| Formula | Symmetry | Case | Theory | Remark | Average volume per atom [Å^3/atom] | experiment |
|---|---|---|---|---|---|---|
| Sr3HfMn2O9 | P4mm | -0.75% biaxial strain in the (001) plane | PET-OMat-S (machine-learned potential) | doubtful | 12.5 | - |
| ordered In0.5Ga0.5O | #160 | - | MACE-MPA-0+D3(BJ) (machine-learned potential) | - | 16.1 | - |
| TiTeO4 | Cmmm | - | SevenNet-l3i5 (machine-learned potential) | - | 12.4 | - |
| Fe3CoTe4 | P-4m2 | -1.5% biaxial strain in the (001) plane | rev-vdW-DF2 | - | 20.9 | - |
| ordered InP0.875As0.125 | #146 | - | GFN1-xTB (tight binding) | - | 23.8 | - |
| HfTi2V2N5 | R-3m | -0.8% uniaxial strain along [0001] | PET-OMat-S (machine-learned potential) | - | 9.7 | - |
| rock-salt SnSe | Fm-3m | - | DFT (PBE) | - | 27.7 | volume 27.27 Å³/atom (diffraction) |
| SnSiO4 | P21212 | - | MACE-MPA-0 (machine-learned potential) | - | 10.0 | - |
| La2YLuO6 | #6 | - | PET-OMat-S (machine-learned potential) | - | 14.9 | - |
| GaAlNP | #156 | at 1.5 GPa | PBE+D3 | - | 15.6 | - |
| PbFCl-type SrFCl | - | -1.2% (001) biaxial strain | DFT (PBE) | - | 20.4 | unstrained SrFCl (P4/nmm): volume 19.74 Å³/atom (diffraction) |
| HfSSe | #11 | uniaxial [001] strain of +0.8% | PBE+D3(BJ) | - | 23.1 | - |
| alpha-MoSi2 | #139 | - | r2SCAN meta-GGA | - | 13.4 | volume 13.42 Å³/atom (diffraction) |
| WZ InP | - | - | DFT-LDA | - | 24.9 | InP (F-43m): volume 25.27 Å³/atom (diffraction) |
| Co2AgCu | #187 | - | SevenNet-0 (machine-learned potential) | - | 13.2 | - |
| ordered InAs0.25P0.25Sb0.5 | #6 | uniaxial [100] strain of +2% | PET-OMAD-S (machine-learned potential) | - | 30.6 | - |